Calculations on Pt2MoS6 [C2/m] with r2SCAN+rVV10 yield a formation energy of -0.52 eV/atom. With LAK, we obtain for TaVSi [P-62m] a net magnetic moment of 0.42 μB/atom. With HSE12, we obtain for C6H3F3 [C2/c] (pressure: 4.5 GPa) (remark: doubtful) a hole mass (harmonic mean over directions) of 2.968 m_e. Calculations on Sc4NiIn3 [P4/mmm] (no spin) with SOGGA11 yield a density of states within about 0.4 eV of the Fermi level of 0.777 states/eV per atom and an energy relative to the ferromagnetic start of 33.52 meV per Ni atom. With r2SCAN, we obtain for ScTa2Sn4 [I4/mmm] a formation energy of 0.10 eV/atom. With HSE06, we obtain for Al5PdLa [P4/mmm] a calculated band gap of 0.00 eV. With vdW-DF, we obtain for MoW3O12 [Pmmm] (-1.6% equibiaxial strain in (010)) a calculated smallest direct gap of 0.263 eV. With AM05, we obtain for NaCs3Se4 [Immm] (in the unit cell of Cs3NaTe4) a mean electron effective mass of 0.55 m_e. With r2SCAN, we obtain for MnFePtNi5 [Amm2] (+2% uniaxial strain along [100]) a calculated band gap of 0.00 eV. Calculations on Sn5HgSe6 [C2/m] with AM05 (remark: doubtful: it includes the strain energy of another functional's geometry) yield a formation energy of -0.37 eV/atom. Calculations on NiTa2O6 [Cmmm] with v2-sregTM (remark: not the ground state) yield a largest spin moment on one atom of 1.631 μB. When NiTa2O6 (P42/mnm) is measured, the ordered moment is 1.6 μB (for Ni, 1.5 K, neutron powder diffraction). Calculations on AlCuRh2 [P2/m] with PBEsol yield a formation energy of -0.38 eV/atom. With PBEsol, we obtain for Rh5Hf [Cmmm] (pressure: 2 GPa) a density of states within about 0.2 eV of the Fermi level of 1.111 states/eV per atom. With HSE06, we obtain for USn3 [P4/mmm] (+1.5% biaxial strain in the (110) plane) a net magnetic moment of 0.00 μB/atom. With PBEsol, we obtain for ZnCs2Si [Cmcm] (-3% equibiaxial strain in (001)) a mean electron effective mass of 0.56 m_e. With r2SCAN, we obtain for IrYGe2 [Cmcm] (pressure: 6 GPa) a volume of 18.5 Å³/atom.